Computed values

compound; space group; case; measured; method; remark; atomic volume [A^3/atom]
Sc3CoIn3Ge2; P-62m; -; -; DFT-HSE06; -; 19.1
C₄H₃Cl₂NS; No. 14; 3 GPa; C4H3Cl2NS (P21/c) at ambient pressure: volume 15.05 Å³/atom (293 K, diffraction); r²SCAN+D3(BJ); -; 12.2
Sn₂Nb; No. 70; (001) plane strained biaxially by -0.8%; unstrained Sn2Nb (Fddd): volume 22.19 Å³/atom (diffraction); DFT-r2SCAN; -; 22.3
As₃N₅; No. 15; 5 GPa; -; DFT-PBEsol; -; 14.5
AlCuSSe; No. 5; -; -; DFT-r2SCAN; -; 19.9
Mg3Hg2Se2Te3; Imm2; -; -; DFT-PBEsol; -; 31.4
SnIr; No. 63; -; SnIr (P63/mmc): volume 19.05 Å³/atom (diffraction); DFT-PBEsol; -; 19.2
Ni₂TiZrSi₂; No. 160; -; -; SevenNet-0+D3(BJ) (machine-learned potential); -; 15.2
Pd₃SrGe; No. 74; -; -; r²SCAN+rVV10; -; 20.5
Co₃Y; No. 166; -; volume 14.77 Å³/atom (diffraction); DFT-r2SCAN; -; 14.6
Al₂PdIr₂MnTi₂; No. 115; (001) plane strained biaxially by +2.4%; -; DFT-PBEsol; -; 14.0
Hg₄Pb₄S₇Se; No. 156; -; -; DFT-PBEsol; -; 30.0
BiY₄Te₃; No. 47; -; -; PET-MAD-S 1.6 (machine-learned potential); -; 29.8
FeRuNaP₂; No. 5; -; -; PET-OMat-S (machine-learned potential); -; 14.7
B2 CoGa; Pm-3m; at 5 GPa; CoGa (Pm-3m) at ambient pressure: volume 11.98 Å³/atom (diffraction); DFT (LDA); -; 10.9
Cd₄PbS₃Se₂; No. 160; -; -; DFT-PBEsol; -; 27.7
Al₃Cu₂NiZrSc₂; No. 38; -; -; DFT-HSE06; -; 16.3
InYAl2N4; P3m1; -; -; DFT (LDA); -; 13.1
C24H12; P21/c; -; volume 9.85 Å³/atom (diffraction); PET-MAD-S 1.6+D3(BJ) (machine-learned potential); doubtful: it relaxed to a cell whose proportions differ from the given one's by over 8%; 9.6
MoF₃; No. 221; -; volume 14.81 Å³/atom (diffraction); SCAN+rVV10; -; 17.2
C₅H₈NO₃PS; No. 14; 3 GPa; C5H8NO3PS (P21/c) at ambient pressure: volume 10.40 Å³/atom (200 K, diffraction); r²SCAN+D3(BJ); -; 8.9
VGe; No. 198; -; -; PET-OMat-S (machine-learned potential); -; 14.6
ZnPb4Te2Se3; Cm; -; -; DFT-HSE06; -; 30.5
ZnRu₂Mo; No. 225; -; -; DFT-HSE06; -; 13.8